DFT results

Q: What does HSE06@PBE give for the (11-20) surface of α-GeTe [R3m] (12.5 Å film)?
A: The computed band gap is 0.97 eV.
Experiment gives bulk GeTe (R3m) an optical gap of 0.8 eV (crystalline, approximate absorption edge, probably Burstein-shifted above the true gap).

Q: What does r²SCAN give for monoclinic KO3Cl [P2_1/m, monoclinic]?
A: The computed band gap is 6.01 eV.
When it is measured, the band gap is 8.0 eV (reflection and photoemission yield spectra).

Task: estimate the GGA-PBEsol result for a (100)-oriented TaMnGe4 surface [C2/m, monoclinic] (d_slab = 16.5 Å).
Answer: computed band gap 0.00 eV

Task: estimate the HSE result for Sc3GaN4 [Cmmm].
Answer: computed band gap 1.52 eV

Task: estimate the rev-vdW-DF2 result for a (0001)-oriented ordered Zr0.25Ti0.75 surface [P6_3/mmc, hexagonal] (d_slab = 9.4 Å).
Answer: computed band gap 0.00 eV
Experiment gives bulk Zr0.25Ti0.75 (alloy, α (hcp), P63/mmc) a band gap of 0 eV (a metal, no gap).

Q: What does PW91 give for a (100)-oriented Ga3P2As surface [I-4m2, tetragonal] (d_slab = 3.9 Å)?
A: The computed band gap is 1.79 eV.

Task: estimate the HSE06@PBE result for the (010) surface of GaAlSe3 [Cc] (6.8 Å film).
Answer: computed band gap 2.30 eV

Task: estimate the r²SCAN result for a two-dimensional crystal of Zn3PbSi2Cl18.
Answer: computed band gap 1.78 eV

Task: estimate the GGA-PBEsol result for a (001)-oriented titanium(IV) oxide surface [Pnma, orthorhombic] (d_slab = 4.5 Å).
Answer: computed band gap 2.25 eV
When bulk TiO2 (anatase, I41/amd) is measured, the band gap is 3.2 eV.

Task: estimate the DFT-LDA result for a two-dimensional crystal of silver(I) nitrite [Imm2, orthorhombic] (2-layer slab).
Answer: computed band gap 0.48 eV

Q: What does PBE+D4 give for a (110)-oriented rock salt rubidium hydride surface [Fm-3m, cubic] (d_slab = 8.4 Å)?
A: The computed band gap is 2.33 eV.
When bulk RbH (Fm-3m) is measured, the optical gap is 4.91 eV (at an unstated temperature, by optical transmission).

Q: What does r²SCAN give for ordered Sn0.5Ge0.5Se [Cm, monoclinic]?
A: The computed band gap is 0.37 eV.

Task: estimate the DFT-LDA result for Al5GaN6 [P31m, trigonal].
Answer: computed band gap 3.88 eV

Task: estimate the HSE06@PBE result for a (100)-oriented ordered Hf0.5Zr0.5S2 surface [I-4m2, tetragonal] (d_slab = 7.6 Å).
Answer: computed band gap 1.88 eV

Q: What does HSEsol give for ordered Sn0.5Ge0.5Se2 [C2/m, monoclinic] (remark: doubtful: the step to a band edge, which was taken from another method's bands, may not hold here)?
A: The computed band gap is 0.57 eV.

Task: estimate the TPSS result for gamma-trisilicon tetranitride.
Answer: computed band gap 3.42 eV
Experimentally, it has a band gap of 4.8 eV (c (cubic)).

Q: What does HSE give for a (001)-oriented film of caesium chloride (approximately 11 Å thick, with Ag on the outermost Cs sites)?
A: The computed band gap is 2.58 eV.

Q: What does HSE06@PBE give for w-boron nitride [P6_3mc, hexagonal]?
A: The computed band gap is 6.55 eV.
Measurements on BN (phase not stated) find a band gap of 5.8 eV (298 K).

Task: estimate the GGA-PBE result for MgZrRuGa [F-43m, cubic].
Answer: computed band gap 0.00 eV

Task: estimate the GW (G0W0 from PBE) result for CsPbBr2Cl [P4/mmm, tetragonal].
Answer: computed band gap 2.91 eV
When CsPbBr2Cl (phase not stated) is measured, the band gap is 2.57 eV (polycrystal).

Task: estimate the RPBE result for a (100)-oriented ordered Sn0.5Si0.5O2 surface [P-42_1m, tetragonal] (d_slab = 9.1 Å).
Answer: computed band gap 1.93 eV

Q: What does DFT-LDA give for ordered PbZr0.5Ti0.5O3 [I4mm, tetragonal]?
A: The computed band gap is 2.09 eV.

Q: What does r2SCAN+D3(BJ)-ATM give for Ti3F6Br4Cl2 [C2/m, monoclinic]?
A: The computed band gap is 0.96 eV.

Q: What does r2SCANh give for a (010)-oriented thallium(I) metavanadate surface [Pbcm, orthorhombic] (d_slab = 5.5 Å)?
A: The computed band gap is 4.25 eV.

Q: What does WC give for K4Na4AsPCl2 [Pm, monoclinic] (remark: doubtful: the gap is so narrow that the bands may be crossed or inverted)?
A: The computed band gap is 0.02 eV.

Task: estimate the RPBE result for a (0001)-oriented β-tungsten silicide surface (d_slab = 4.4 Å).
Answer: computed band gap 0.00 eV
Experiment gives WSi2 (hexagonal, P6222) a band gap of 0.4 eV (film, resistivity vs temperature).

Task: estimate the DFT-LDA result for a (010)-oriented ordered Ge0.5Si0.5O2 surface [Cmmm, orthorhombic] (d_slab = 9.3 Å).
Answer: computed band gap 1.77 eV

Task: estimate the HSE result for CuAlTi2O6 [R3, rhombohedral].
Answer: computed band gap 2.22 eV

Task: estimate the GGA-PBE result for Li6VBr4Cl4 [I4/mmm, tetragonal].
Answer: computed band gap 1.47 eV

Q: What does HSE06+D3(BJ)-ATM give for a (11-20)-oriented ordered Mg0.75Zn0.25O surface [R-3m, rhombohedral] (d_slab = 6.0 Å)?
A: The computed band gap is 2.90 eV.

Task: estimate the r²SCAN result for Pt6GeGaSi [P-6].
Answer: computed band gap 0.00 eV

Task: estimate the HSE result for a two-dimensional crystal of 6H-cadmium diiodide [P3m1, trigonal] (3-layer slab).
Answer: computed band gap 3.28 eV
In experiments on bulk CdI2 (phase not stated), the band gap is 3.48 eV.